DFT results

PbSi2C3 (space group P3m1)
functional: MACE-MPA-0 (machine-learned potential)
elastic constant C44: 69.74 GPa

K2NiF4-type distrontium ruthenate
functional: PET-OMat-S (machine-learned potential)
volume: 14 Å³/atom
lab value: volume = 13.60 Å³/atom (diffraction)